Compound	Symmetry	Case	expt.	Theory	Remark	Mean atomic volume [Å3/atom]
C₂H₃P	#36	-	-	vdW-DF3-opt1	-	12.3
Sr₄GeTeSe₄	#87	-	-	N12	-	29.7
BaPrAlO₄	#107	-	-	DFT (PBEsol)	-	13.0
MgCo₄In₃	#123	-	-	HSE06 hybrid DFT	-	14.2
C₃H₁₂InN	#160	at 3 GPa	-	SCAN+rVV10	-	8.4
MgNb₃Ir₂NiIn₂	#38	-	-	DFT (PBEsol)	-	16.3
BaSrZr₂O₆	#44	+2% uniaxial strain along [100]	-	DFT (PBEsol)	-	14.3
HfZrMoS₆	#149	-	-	r²SCAN+D3(BJ)	doubtful: the cells may be in different spin or electronic states, so their differences needn't come from the stated change	20.5
Mn₂CuSi	#216	-	-	SevenNet-l3i5 (machine-learned potential)	-	11.4
BaCuAs	I41md	-	-	r2SCAN meta-GGA	-	24.9
Ag6Ge2O7	P21	+2% uniaxial strain along [001]	unstrained Ag6Ge2O7 (P21): volume = 14.50 Å³/atom (diffraction)	HSE06 hybrid DFT	-	15.2
CdGePAs	#24	-	-	r2SCAN meta-GGA	-	23.8
Na₂ScTiSe₄	#10	-	-	optPBE-vdW	-	22.6
Ga₄Al₃As₇	#146	-	-	GFN1-xTB (tight binding)	-	23.0
SrZrN₂	#122	at 4.5 GPa	-	MACE-MPA-0 (machine-learned potential)	-	16.7
C₃H₁₂AlN	#160	at 1 GPa	-	HSE06+D3	-	8.6